Computed values

At the GFN1-xTB (tight binding) level, Bi$_4$SnTe$_7$ [P$\bar{3}$m1, #164] (-0.75% isotropic strain within the (0001) plane) shows an energy relative to the unstrained cell of 0.526 meV/atom and a mean in-plane stress, positive in tension of -0.387 GPa.
According to LDA, potassium diiodoargentate(I) [P$\bar{3}$m1, #164] has an electron effective mass of 0.22 electron masses.
According to PET-OMAD-S (machine-learned potential), CuInO2 [P3m1] has a volume of 13.6 Å³ per atom. In the lab, CuInO2 (R-3m) shows a volume of 13.60 Å³/atom (diffraction).
According to rev-vdW-DF2, a sheet of GeSe has an electron affinity of 3.58 eV.
According to GGA-PBEsol, Sn$_2$CdMnO$_6$ [R3, #146] (in the CaCdSn$_2$O$_6$ lattice) (remark: doubtful) has a density of states within about 0.2 eV of the Fermi level of 0.045 states/eV per atom and a spin polarisation near the Fermi level of 80.91 %.
At the r2SCAN+D3(BJ)-ATM level, Mo$_3$WS$_8$ [Cm, #8] (+1.5% strain applied along the [001] axis) (remark: without LO-TO splitting) shows a highest zone-center phonon of 470 cm⁻¹.
At the GGA-PBE level, GaI$_3$O$_9$ [P6$_3$, #173] (+3.6% isotropic strain within the (0001) plane) shows a lattice constant a of 9.548 Å, a lattice constant c of 5.257 Å, a density of 4.756 g/cm³, a mean distance to the nearest neighbour of 1.850 Å, a shortest distance from Ga to its first shell of neighbours of 2.019 Å and a longest distance from Ga to its first shell of neighbours of 2.035 Å. Measurements on unstrained GaI3O9 (P63) find a = 9.092, c = 5.286 Å (290 K, X-ray structure refinement).
According to LDA, a sheet of SnSe (remark: without LO-TO splitting) has a highest zone-center phonon of 198 cm⁻¹.
According to GGA-PBE, V$_2$TiNbSi$_4$ [Pmmm, #47] (+2% isotropic strain within the (010) plane) has a calculated band gap of 0.00 eV.
According to GGA-PBEsol, Zn$_4$Se$_2$STe [Pm, #6] (-1.5% isotropic strain within the (010) plane) has a lattice constant a of 6.834 Å, a lattice constant b of 4.062 Å, a lattice constant c of 6.838 Å, a density of 5.368 g/cm³, a mean distance to the nearest neighbour of 2.390 Å and a shortest distance from S to its first shell of neighbours of 2.308 Å.
At the GW (G0W0@PBE) level, Li$_3$NaH$_4$ [Pmmm, #47] (-0.75% isotropic strain within the (100) plane) shows a calculated smallest direct gap of 5.513 eV.
According to GGA-PBEsol, NiCoSn2 [P6/mmm] has a volume of 16.6 Å³ per atom.